DFT-HSE06 run on CaCu3Sn4O12 in Im-3 (remark: the magnetic order is undecided) finished: largest atomic moment = 0.74 μB, magnetisation = 0.16 T, lead of parallel spins over the best other order = 0.0 meV per magnetic atom
DFT-r2SCAN run on La5Ge6 in Cmmm (remark: the magnetic order is undecided) finished: largest atomic moment = 0.06 μB, magnetisation = 0.03 T, size of the spin polarisation at Fermi level = 12 %, lead of parallel spins over the best other order = 1 meV per magnetic atom
r2SCAN+rVV10 run on AuCu3-type UGe3 in Pm-3m finished: largest atomic moment = 1.71 μB, magnetisation = 0.00 T, size of the spin polarisation at Fermi level = 0.00 %, lead of parallel spins over the best other order = -85 meV per magnetic atom
DFT-HSE06 run on SrLa7Y24O48 in P-1 (remark: the magnetic order is undecided) finished: largest atomic moment = 0.38 μB, magnetisation = 0.01 T
DFT-r2SCAN run on Fe14AlGe in Cmmm finished: largest atomic moment = 2.85 μB, magnetisation = 2.19 T, size of the spin polarisation at Fermi level = 34 %, lead of parallel spins over the best other order = 48 meV per magnetic atom
DFT-r2SCAN run on NbMnSi in P-62m finished: largest atomic moment = 2.83 μB, magnetisation = 0.00 T, size of the spin polarisation at Fermi level = 0.00 %, lead of parallel spins over the best other order = -78 meV per magnetic atom
DFT-r2SCAN run on SrTi3N in P4/mmm finished: largest atomic moment = 1.03 μB, magnetisation = 0.00 T, size of the spin polarisation at Fermi level = 0.00 %, lead of parallel spins over the best other order = -52 meV per magnetic atom
DFT-r2SCAN run on YNi3Ge2 in C2/m (remark: the magnetic order is undecided) finished: largest atomic moment = 0.31 μB, magnetisation = 0.05 T, size of the spin polarisation at Fermi level = 2 %, lead of parallel spins over the best other order = 4 meV per magnetic atom
DFT-r2SCAN run on Fe2Ga3 in I4/mmm finished: largest atomic moment = 2.37 μB, magnetisation = 0.00 T, size of the spin polarisation at Fermi level = 0.00 %, lead of parallel spins over the best other order = -42.5 meV per magnetic atom
r2SCAN+rVV10 run on BiCrO3 in Pnma finished: largest atomic moment = 2.36 μB, magnetisation = 0.00 T, lead of parallel spins over the best other order = -42 meV per magnetic atom; vs experiment: BiCrO3 (C2/c): saturation moment per atom = 0.01 μB (in a saturating field, approximate weak net moment of antiferromagnet, below 120 K); BiCrO3 (C2/c): ordered moment = 2.55 μB (for Cr, by neutron diffraction)
r2SCAN+rVV10 run on Pu2Al3Ge3 in Pmmm finished: largest atomic moment = 4.92 μB, magnetisation = 0.00 T, size of the spin polarisation at Fermi level = 0.00 %, lead of parallel spins over the best other order = -298 meV per magnetic atom
r2SCAN+rVV10 run on BiRuO5 in P1 finished: largest atomic moment = 0.43 μB, magnetisation = 0.00 T, lead of parallel spins over the best other order = -4 meV per magnetic atom
r2SCAN+U run on Mg2MnNb2O8 in C2/c finished: largest atomic moment = 4.20 μB, magnetisation = 0.00 T, lead of parallel spins over the best other order = -2 meV per magnetic atom
DFT-r2SCAN run on Bi5Ir2O12 in C2/m finished: largest atomic moment = 0.25 μB, magnetisation = 0.00 T, size of the spin polarisation at Fermi level = 0.00 %, lead of parallel spins over the best other order = -6 meV per magnetic atom
DFT-r2SCAN run on Bi2MnScO6 in C2/c finished: largest atomic moment = 3.26 μB, magnetisation = 0.00 T, lead of parallel spins over the best other order = -2 meV per magnetic atom
DFT-r2SCAN run on BaMnO4 in Pnma (remark: the magnetic order is undecided) finished: largest atomic moment = 0.80 μB, lead of parallel spins over the best other order = 1 meV per magnetic atom